Q: What does DFT (LDA) give for rutile-type SiO2 (at 2 GPa)?
A: The average volume per atom is 7.7 Å³/atom.
As measured, SiO2 (P42/mnm) at ambient pressure has a volume of 7.75 Å³/atom (diffraction).

Q: What does DFT (PBEsol) give for zinc-blende GaAs (+1.5% biaxial strain in the (111) plane)?
A: The average volume per atom is 23.5 Å³/atom.
In experiments on unstrained GaAs (F-43m), the volume is 22.59 Å³/atom (diffraction).

Q: What does DFT (LDA) give for SrIr2 (Fd-3m)?
A: The average volume per atom is 18.2 Å³/atom.

Task: estimate the DFT (PBEsol) result for gahnite (ZnAl2O4).
Answer: average volume per atom 9.5 Å³/atom
In the lab, it shows a volume of 9.46 Å³/atom (diffraction).

Q: What does DFT (LDA) give for NbW2 (I4/mmm)?
A: The average volume per atom is 16.0 Å³/atom.

Task: estimate the rigid-ion Morse (force field) result for rock-salt SrO (at 12 GPa).
Answer: average volume per atom 15.1 Å³/atom
Measurements on SrO (Fm-3m) at ambient pressure find a volume of 17.19 Å³/atom (298 K, diffraction).

Q: What does DFT (r2SCAN) give for sphalerite (ZnS) (+1% uniaxial strain along [110])?
A: The average volume per atom is 19.6 Å³/atom.
In the lab, unstrained ZnS (F-43m) shows a volume of 19.84 Å³/atom (diffraction).

Q: What does PBE+D3 give for ordered Ga0.5Al0.5P (P-4m2, No. 115)?
A: The average volume per atom is 20.5 Å³/atom.

Task: estimate the SevenNet-0 (machine-learned potential) result for AlB2-type ZrB2.
Answer: average volume per atom 10.4 Å³/atom
In experiments on ZrB2 (P6/mmm), the volume is 10.18 Å³/atom (diffraction).

Q: What does DFT (r2SCAN) give for NaNCO (R3m, No. 160)?
A: The average volume per atom is 13.8 Å³/atom.
Experimentally, NaNCO (R3m) has a volume of 13.93 Å³/atom (diffraction).

Q: What does DFT (PBE) give for Ir3Rh (Pm-3m, No. 221)?
A: The average volume per atom is 14.3 Å³/atom.

Q: What does DFT (PBEsol) give for tetragonal PtS?
A: The average volume per atom is 18.3 Å³/atom.
Experimentally, PtS (P42/mmc) has a volume of 18.36 Å³/atom (diffraction).

Q: What does DFT (r2SCAN) give for B1 TiC (+0.8% biaxial strain in the (001) plane)?
A: The average volume per atom is 10.3 Å³/atom.
Measurements on unstrained TiC (Fm-3m) find a volume of 10.13 Å³/atom (diffraction).

Q: What does DFT (PBEsol) give for HfSiC2 (R3m, No. 160) (+1.2% biaxial strain in the (0001) plane)?
A: The average volume per atom is 13.2 Å³/atom.

Task: estimate the r²SCAN+rVV10 result for B1 NaBr.
Answer: average volume per atom 25.5 Å³/atom
Measurements on NaBr (Fm-3m) find a volume of 26.64 Å³/atom (diffraction).

Task: estimate the DFT (PBE) result for L12 TiZn3 (Pm-3m, No. 221).
Answer: average volume per atom 15.1 Å³/atom
In experiments on it, the volume is 15.20 Å³/atom (diffraction).